First-principles data

| Compound | Space group | Method | Remark | Mean atomic volume [Å3/atom] | lab value |
|---|---|---|---|---|---|
| chalcocyanite (copper sulfate) | - | vdW-DF-cx | - | 11.4 | volume = 11.36 Å³/atom (diffraction) |
| MnP-type iridium monosilicide | - | rev-vdW-DF2 | - | 14.3 | volume = 13.99 Å³/atom (diffraction) |
| rock salt lanthanum monotelluride | - | RPBE | - | 35.1 | volume = 32.91 Å³/atom (diffraction) |
| tetragonal Ga3Co | No. 136 | r2SCAN+D4 | - | 15.1 | volume = 15.60 Å³/atom (diffraction) |
| orthorhombic Sn2ZnNa2S6 | No. 43 | vdW-DF-cx | - | 25.2 | volume = 25.28 Å³/atom (293 K, diffraction) |
| hexagonal Ti4AlN3 | No. 194 | BLYP | - | 11.7 | volume = 11.33 Å³/atom (diffraction) |
| tetragonal AgLaSb2 | No. 129 | BEEF-vdW | - | 27.5 | - |
| zircon-type erbium orthovanadate | - | r2SCANh | - | 12.8 | volume = 13.17 Å³/atom (diffraction) |
| orthorhombic barium chromate | No. 62 | r2SCAN0 | - | 15.2 | volume = 15.38 Å³/atom (diffraction) |
| euclase (BeAlSiO5H) | - | AM05 | - | 8.8 | volume = 8.67 Å³/atom (diffraction) |
| NaCaB5O6(OH)6·5H2O | P-1 | vdW-DF-cx | - | 8.4 | volume = 8.61 Å³/atom (diffraction) |
| phase II cesium nitrate | - | revPBE | it relaxed far from the starting structure | 22.1 | volume = 18.00 Å³/atom (diffraction) |
| orthorhombic InBiBa2S5 | No. 36 | optB86b-vdW | - | 27.0 | volume = 27.36 Å³/atom (293 K, diffraction) |
| 1T-NiTe2 | P-3m1 | PBE+D3 | D3 may have made this false | 21.8 | volume = 22.94 Å³/atom (diffraction) |
| monoclinic molybdenum oxydichloride | No. 12 | HSEsol | - | 20.2 | - |
| α-strontium metasilicate | No. 15 | PET-MAD (a learned potential that was trained on r2SCAN), at its own relaxed structure and not DFT's | - | 15.0 | volume = 14.87 Å³/atom (293 K, diffraction) |
| ErPt3 | Pm-3m | AM05 | - | 16.4 | volume = 16.63 Å³/atom (diffraction) |
| δ-dinickel silicide | - | r2SCANh | - | 10.6 | volume = 10.92 Å³/atom (diffraction) |
| hexagonal InSc3 | - | PBE+D3 | - | 22.2 | volume = 23.13 Å³/atom (diffraction) |
| alpha-MnS | Fm-3m | r2SCANh | - | 17.5 | volume = 17.82 Å³/atom (diffraction) |
| tetragonal terbium vanadate | No. 141 | PBE0 | - | 13.4 | volume = 13.44 Å³/atom (diffraction) |
| In(OH)3 | R-3 | B3LYP | - | 9.4 | - |
| rhombohedral antimony | No. 166 | vdW-DF2 | - | 38.3 | volume = 29.99 Å³/atom (78 K, diffraction) |
| orthorhombic cesium tetrachlorocuprate | No. 62 | B3LYP | - | 36.7 | volume = 32.86 Å³/atom (diffraction) |
| dhcp lanthanum | No. 194 | rev-vdW-DF2 | - | 35.1 | volume = 37.42 Å³/atom (diffraction) |
| ErAu2 | I4/mmm | PBE+D3 | - | 19.9 | volume = 19.94 Å³/atom (diffraction) |
| CsSbSe2 | P21/c | RPBE | - | 43.8 | volume = 35.65 Å³/atom (diffraction) |
| orthorhombic trinickel boride | No. 62 | vdW-DF-cx | - | 9.2 | volume = 9.48 Å³/atom (293 K, diffraction) |
| andradite garnet Fe2Ca3Si3O12 | - | PBE+U | - | 11.3 | volume = 10.98 Å³/atom (350 K, diffraction) |
| GdIr2 | Fd-3m | PET-OMat (a learned potential that was trained on PBE), at its own relaxed structure and not DFT's | - | 18.4 | volume = 17.93 Å³/atom (diffraction) |
| half-Heusler zirconium nickel tin | No. 216 | r2SCAN+D3 | - | 18.8 | volume = 18.91 Å³/atom (diffraction) |
| cubic Laves phase LaAl2 | Fd-3m | DFT-PBEsol | - | 21.8 | - |